PBE+SOC gives Cs2InYBr6 (Fm-3m) (on the lattice of Cs2NaYBr6) (remark: without LO-TO splitting) a maximum zone-center phonon frequency (no LO-TO splitting) of 200 cm^-1. RPBE predicts that tetragonal MnGaGe (P4/nmm, #129) (+1% biaxial strain in the (100) plane) has a net magnetic moment μ of 0.73 μ_B/atom. In the lab, unstrained MnGaGe (P4/nmm) shows a saturation moment per atom of 0.5533 μB (4.2 K, saturation magnetization). PBE gives rhombohedral NiO (R-3m, #166) (remark: doubtful) a calculated band gap of 0.76 eV. As measured, NiO (R-3m) has a band gap of 4.0 eV (powder, O K-edge x-ray emission and absorption). r²SCAN gives rhombohedral Zn2SnGeO6 (R3, #146) (+1.5% biaxial strain in the (0001) plane) a directionally averaged hole effective mass (harmonic mean) of 2.826 mₑ, a ΔE vs. the undeformed cell of 6.017 meV atom⁻¹ and a mean in-plane stress σ_∥ (positive = tensile) of 6.081 GPa. PBEsol predicts that chalcopyrite ZnSiP2 (I-42d) (remark: without LO-TO splitting) has a maximum zone-center phonon frequency (no LO-TO splitting) of 483 cm^-1. Measurements on it find a highest zone-centre phonon of 494 cm⁻¹ (optical phonon spectroscopy). PBE+D3(BJ) gives trigonal TiPI (P3m1, #156) an incompressibility of 37 GPa. PBEsol predicts that tetragonal Ni2SeO (P4/mmm, #123) has an enthalpy of formation of -0.05 eV per atom. PBE+D3(BJ) gives wurtzite CdS (P63mc) an average volume per atom of 25.2 Å³/atom. Experiment gives CdS (P63mc) a volume of 25.12 Å³/atom (diffraction). LAK gives TiIrO3 (R3) an average DOS within approximately ±0.2 eV of the Fermi level of 0.695 states/eV per atom and a largest local magnetic moment (spin contribution) of 0.542 Bohr magnetons. PBE predicts that orthorhombic Ta3N5 (+1.6% biaxial strain in the (001) plane, other dimensions held) has a ΔE vs. the undeformed cell of 11.66 meV atom⁻¹ and a mean in-plane stress σ_∥ (positive = tensile) of 8.865 GPa. PBE predicts that WC-type MoP (-0.8% uniaxial strain along [0001]) has an average volume per atom of 14.5 Å³/atom. When unstrained MoP (P-6m2) is measured, the volume is 14.35 Å³/atom (diffraction). revPBE predicts that trigonal HfZrSnSe6 (P3m1, #156) has a directionally averaged hole effective mass (harmonic mean) of 0.276 mₑ. PET-OMAD-S (machine-learned potential) predicts that rhombohedral PbSnSTe (R3m, #160) has an elastic stiffness c44 of 41.70 GPa, a Poisson's ratio ν_H in the Hill approximation of 0.289, a polycrystalline longitudinal sound velocity of 3.287 km/s, a shear sound speed (polycrystalline) of 1.792 km/s and an elastic Debye temperature θ_D of 195.3 K. PBE+D3(BJ) gives trigonal Te (P3121) (+1% uniaxial strain along [1-100]) (remark: without LO-TO splitting) a maximum zone-center phonon frequency (no LO-TO splitting) of 128 cm^-1. In experiments on unstrained Te (P3221), the highest zone-centre phonon is 142 cm⁻¹ (Raman). GLLB-SC predicts that α-cristobalite-like CO2 (P41212, #92) (+1.5% uniaxial strain along [001]) has a calculated direct band gap of 10.53 eV. PBE gives orthorhombic Hf2TiS6 (Immm, #71) a calculated band gap of 0.00 eV.